Calculated properties

r²SCAN+D3(BJ) run on CdI2-type SiS2, at 2 GPa finished: electron effective mass = 0.36 m_e
mBJ run on ordered Sc0.875Al0.125N in Imm2, no. 44, at 8 GPa finished: electron effective mass = 0.56 m_e
SevenNet-l3i5 (machine-learned potential) run on Cu2BaO2 in I41/amd, no. 141, +3% uniaxial strain along [001], other dimensions held finished: energy relative to the unstrained cell = 6.410 meV/atom, uniaxial stress, positive in tension = 3.816 GPa
PBEsol run on AlAu2Mg in Fm-3m, no. 225 finished: volume = 17 Å³/atom
PBEsol run on Zr4Ir2Co in R-3m, -1% biaxial strain in the (0001) plane finished: magnetic moment = 0.1 μB/atom
PBEsol run on Zn11Mn3 in Immm, no. 71 finished: computed band gap = 0.0 eV
OFR2 run on WNi7 in Fm-3m (remark: doubtful: it includes the strain energy of another functional's geometry) finished: formation energy = 0.0 eV/atom
HSEsol run on Ta3O8 in Pmma, no. 51, +0.75% uniaxial strain along [010] finished: volume = 13 Å³/atom [measured: unstrained Ta3O8 (Pmma): volume 13.02 Å³/atom (diffraction)]
PET-OMat-S (machine-learned potential) run on PtRuY in Imma, no. 74 finished: volume = 18 Å³/atom
PBEsol+DMFT run on CaTiSeO6 in P312 finished: largest lasting moment of a d shell in the paramagnet = 0.000 μB, largest instantaneous moment of a d shell = 1.144 μB
MACE-MPA-0 (machine-learned potential) run on MgNa2H4 in I4/mmm, no. 139 finished: shear modulus (Hill average) = 23.98 GPa, Young's modulus (Hill average) = 59.68 GPa, elastic constant C11 = 66.64 GPa, elastic constant C12 = 24.50 GPa, elastic constant C13 = 24.75 GPa, elastic constant C33 = 68.81 GPa
PBEsol run on MoRu4Al3 in P4/mmm finished: elastic constant C33 = 410.6 GPa, elastic constant C44 = 105.9 GPa, Poisson's ratio (Hill average) = 0.295, longitudinal speed of sound in a polycrystal = 6.693 km/s, transverse speed of sound in a polycrystal = 3.610 km/s, elastic Debye temperature = 503.8 K